How well do first-principles methods describe BiBr3 (P21/c)?

Volume: calculated: HSE06+D3 30.02 Å³/atom; PBE+D3(BJ) 35.66 Å³/atom; PET-MAD-S 1.6+D3(BJ) (machine-learned potential) 35.22 Å³/atom; LDA 33.46 Å³/atom; r2SCAN+rVV10 31.34 Å³/atom; r2SCAN+D4 32.67 Å³/atom | lab: 33.01 Å³/atom (diffraction)